Simulation summary

## TaScBa2O6 (Pmm2), -3% equibiaxial strain in (010), other strain components zero
MACE-MPA-0 (machine-learned potential) results
strain energy: 30.85 meV atom⁻¹
mean in-plane stress σ∥ (positive = tensile): -12.72 GPa

## MgCdHgSe3 (P3m1), +1.6% biaxial strain in the (11-20) plane, other dimensions held
HSE06@PBE results
computed minimum direct band gap: 0.933 eV

## ordered W0.5Mo0.5S2, two-dimensional crystal, +2% in-plane uniaxial strain perpendicular to the shortest lattice vector, other dimensions fixed
GFN1-xTB (tight binding) results
harmonic average of the effective mass of holes over crystal directions: 1.064 m_e
strain energy: 3.572 meV atom⁻¹
uniaxial stress (tension positive): 1.844 N/m

## PdK2Br4 (I4/mmm)
DFT (PBEsol) results
volume per atom: 30.6 Å³/atom
measured: PdK2Br4 (P4/mmm): volume = 33.79 Å³/atom (diffraction)

## In2NSb (P3m1)
DFT (PBEsol) results
DOS near EF (about ±0.2 eV): 0.392 states/eV per atom
average electron speed at the Fermi level: 4.829 10⁵ m/s

## Ge2InGaTe5 (P3m1)
DFT-LDA results
formation energy from the elements: -0.15 eV atom⁻¹

## MnTiO3-I
RPBE results
remark: not the ground state
net magnetic moment μ: 1.00 μB per atom

## HfSe2, sheet, +4% biaxial strain in its plane
DFT (PBEsol) results
remark: without LO-TO splitting
highest optical phonon frequency at Γ: 206 cm-1

## NiSi2 (Fm-3m), +1.2% isotropic strain within the (001) plane
GFN1-xTB (tight binding) results
remark: without LO-TO splitting
highest optical phonon frequency at Γ: 221 cm-1

## Al2SrGeO6 (P4/mmm), 2 GPa
LDA+SOC results
volume per atom: 9.9 Å³/atom

## WSrO2Se (P4/mmm)
DFT-LDA results
lowest zone-center optical phonon frequency (negative if imaginary): -126.3 cm-1

## Pb2NI (R-3m)
DFT (PBE) results
volume per atom: 26.7 Å³/atom

## ordered FeGe0.5Si0.5 (P-6m2), +1% isotropic strain within the (0001) plane
DFT (PBE) results
net magnetic moment μ: 0.56 μB per atom
measured: unstrained FeGe0.5Si0.5 (alloy, cubic FeSi type, P213): saturation moment per atom = 0.1 μB (polycrystal, 5 K, spontaneous moment, SQUID magnetometry)

## AlMo4S8 (F-43m)
DFT (PBEsol) results
formation energy from the elements: -0.94 eV atom⁻¹

## In3Ag5Cu2 (Pm), 1.5 GPa
WC results
volume per atom: 18.0 Å³/atom

## ordered In0.5Al0.5As0.5Sb0.5 (Pmm2)
DFT (PBEsol) results
calculated density: 4.930 g/cm3
mean NN distance: 2.584 Å

## SnZnCSe (I212121)
PBE+D3 results
lowest zone-center optical phonon frequency (negative if imaginary): 74.48 cm-1

## ordered ZnS0.5Se0.5 (P3m1)
MACE-MPA-0 (machine-learned potential) results
volume per atom: 22.0 Å³/atom

## ordered WS0.5Se1.5 (P-3m1), 0.5 GPa
HSE06@PBE results
computed Eg: 1.03 eV

## GeBiSbSe4 (I-4m2)
WC results
formation energy from the elements: -0.21 eV atom⁻¹

## WSeTe, two-dimensional crystal, ε_biax = +3% in plane
DFT (PBE) results
remark: doubtful
ionisation energy: 4.58 eV

## YC3O6H3 (R3m), fixed NdC3O6H3 cell
DFT (PBEsol) results
mean NN distance: 1.285 Å
mean Y-site bond distance (CN = 9): 2.491 Å

## NbTa2N3 (P3), uniaxially strained by -1.6% along [11-20]
SevenNet-0 (machine-learned potential) results
strain energy: 1.503 meV atom⁻¹
stress along the uniaxial loading direction (positive for tension): -2.557 GPa

## ordered Sc0.5In0.5N (C2/m), uniaxially strained by +1.6% along [001]
DFT (PBE) results
lattice parameter a: 16.86 Å
unit-cell edge length b: 3.251 Å
cell length c: 5.746 Å
calculated density: 6.274 g/cm3
mean NN distance: 2.280 Å
shortest center-to-vertex distance in the Sc coordination polyhedron: 2.242 Å

## alpha-quartz SiO2
rigid-ion Morse (force field) results
energy per atom referenced to the P212121 structure: -58.12 meV atom⁻¹

## rocksalt AgCl
DFT (PBEsol) results
remark: without LO-TO splitting
highest optical phonon frequency at Γ: 117 cm-1
measured: highest zone-centre phonon = 119 cm⁻¹ (25 K, far-infrared reflection)

## InAg (Pm)
revTPSS results
DOS near EF (about ±0.2 eV): 0.307 states/eV per atom

## VTi (Cmmm), fixed TiNb cell
SevenNet-l3i5 (machine-learned potential) results
lowest zone-center optical phonon frequency (negative if imaginary): 73.13 cm-1

## Ti2PbSnO6 (R-3)
DFT (PBE) results
elastic modulus C13: 44.18 GPa
elastic modulus C33: 118.9 GPa
elastic modulus C44: 20.03 GPa
VRH Poisson's ratio: 0.330
longitudinal wave velocity of the polycrystalline aggregate: 5.006 km/s
polycrystalline transverse sound velocity: 2.520 km/s

## ordered HTa0.5Nb0.5Se3 (Fm-3m), 4 GPa
MACE-MPA-0 (machine-learned potential) results
volume per atom: 24.0 Å³/atom

## CuMgO2 (R-3m)
DFT (PBEsol) results
formation energy from the elements: -1.52 eV atom⁻¹

## CaCuAlSb2 (P3m1), +0.75% biaxial strain in the (0001) plane
r2SCAN meta-GGA results
DOS near EF (about ±0.2 eV): 0.063 states/eV per atom